LiTlMg2Te3 (space group P3m1) by r²SCAN -> cell volume per atom 32 Å³ per atom
TiP-type zirconium monoarsenide (space group P63/mmc, No. 194) by PBEsol -> cell volume per atom 20 Å³ per atom [observed: volume 20.16 Å³/atom (diffraction)]
AuH2Pb4Rb3 (space group Cm, No. 8) by r2SCAN+rVV10 -> cell volume per atom 33 Å³ per atom
HgIr4P12 (space group Im-3, No. 204) by r²SCAN -> cell volume per atom 16 Å³ per atom
BaCd2P2 (space group P-3m1, No. 164) by HSE06 -> cell volume per atom 26 Å³ per atom
Nb2Pt3Sn3 (space group R3m) by r²SCAN -> cell volume per atom 21 Å³ per atom
Co2BeAl (space group Fm-3m) by PBEsol -> cell volume per atom 10 Å³ per atom
AcLiSSb2 (space group P4/nmm, No. 129) by r2SCAN+rVV10 -> cell volume per atom 26 Å³ per atom